DFT results

[DFT-LDA] BrCl6Cs2Cu (space group I4/mmm), I_Br, 1 in 4: computed widest DOS gap near the Fermi level EF = 0.964 eV
[HSE06 hybrid DFT] ordered Mg0.75Zn0.25O (space group Imm2): computed widest DOS gap near the Fermi level EF = 3.909 eV, computed energy gap between occupied and unoccupied states = 3.909 eV
[r2SCAN meta-GGA] bismuth vanadate (BiVO4) (space group C2), Pb_Bi, 1 in 4: computed widest DOS gap near the Fermi level EF = 2.411 eV, computed energy gap between occupied and unoccupied states = 0.273 eV
[DFT-LDA] ordered Ga0.75Al0.25P (space group P3m1): computed widest DOS gap near the Fermi level EF = 1.286 eV, computed energy gap between occupied and unoccupied states = 1.286 eV
[HSE06 hybrid DFT] chalcopyrite ZnSnP2 (space group I-42d): computed widest DOS gap near the Fermi level EF = 1.719 eV, computed energy gap between occupied and unoccupied states = 1.719 eV [experiment: band gap = 1.45 eV (chalcopyrite)]
[HSE06 hybrid DFT] silver indium telluride (AgInTe2) (space group I-42d): computed widest DOS gap near the Fermi level EF = 1.013 eV, computed energy gap between occupied and unoccupied states = 1.013 eV [experiment: band gap = 1.0 eV (approximate)]
[CAM-B3LYP] hafnium triselenide (HfSe3) (space group P2_1/m), Mg_Hf, 25% Mg: computed widest DOS gap near the Fermi level EF = 3.441 eV, computed energy gap between occupied and unoccupied states = 3.441 eV [experiment: undoped HfSe3 (ZrSe3 type, P21/m): optical gap = 1.02 eV (diffuse reflectance spectroscopy)]
[HISS] InS3YZn (space group Cmcm): computed widest DOS gap near the Fermi level EF = 2.858 eV, computed energy gap between occupied and unoccupied states = 2.858 eV
[HSE06 hybrid DFT] MgO5Sn2 (space group Cmc2_1), neutral V_Sn (site 2 of 2), 32-atom cell: computed widest DOS gap near the Fermi level EF = 2.713 eV, computed energy gap between occupied and unoccupied states = 2.713 eV, net spin magnetic moment per cell = 2 μB, maximum site-projected spin moment = 0.554 μB
[DFT-LDA] HP3-silicon disulfide, Re_Si, 1 in 8: computed widest DOS gap near the Fermi level EF = 0.981 eV, computed energy gap between occupied and unoccupied states = 0.114 eV
[r2SCAN+D3(BJ)-ATM] thortveitite-type scandium pyrogermanate (space group C2/m), In_Ge, 1 in 6: computed widest DOS gap near the Fermi level EF = 3.484 eV, computed energy gap between occupied and unoccupied states = 1.171 eV
[HISS] AsGaIn5P5 (space group P3m1), Sb_P (site 4 of 5), 1 in 20: computed widest DOS gap near the Fermi level EF = 1.170 eV, computed energy gap between occupied and unoccupied states = 1.170 eV
[RS-DDH] Au2BiRb4Sb (space group Amm2), Cd_Au, 1 in 8 (remark: doubtful: the k-mesh, or the interpolation on it, may be too coarse): computed widest DOS gap near the Fermi level EF = 0.901 eV
[DFT (PBEsol)] Ag2CdS4Si (space group Pmn2_1), Te_S (site 1 of 3), 6.25% Te: computed widest DOS gap near the Fermi level EF = 0.742 eV, computed energy gap between occupied and unoccupied states = 0.742 eV [experiment: undoped Ag2CdS4Si (Pmn21): band gap = 2.56 eV (powder, diffuse reflectance)]
[r2SCAN0+SOC] Be2CdZn2Se5 (space group R3m): computed widest DOS gap near the Fermi level EF = 3.269 eV, computed energy gap between occupied and unoccupied states = 3.269 eV
[PBE0-1/3] BaCoO6Os (space group P312), neutral Os_i, 27-atom cell: computed widest DOS gap near the Fermi level EF = 1.974 eV, computed energy gap between occupied and unoccupied states = 1.974 eV, net spin magnetic moment per cell = 1 μB, maximum site-projected spin moment = 1.688 μB